| formula | space group | system | method | volume [Å³ per atom] | measured |
|---|---|---|---|---|---|
| Sr3HfTiO7 | I4mm | +1.5% biaxial strain in the (110) plane | r2SCAN meta-GGA | 14.1 | - |
| LiO2Cl | #63 | - | MACE-MPA-0+D3(BJ) (machine-learned potential) | 13.6 | LiO2Cl (P42/ncm): volume = 14.35 Å³/atom (293 K, diffraction) |
| Na3Eu3Sb2Bi | #189 | - | revM06 | 30.9 | - |
| C14H4S12 | P21 | -1.6% uniaxial strain along [100] | rVV10 | 15.6 | unstrained C14H4S12 (P21): volume = 16.21 Å³/atom (210 K, diffraction) |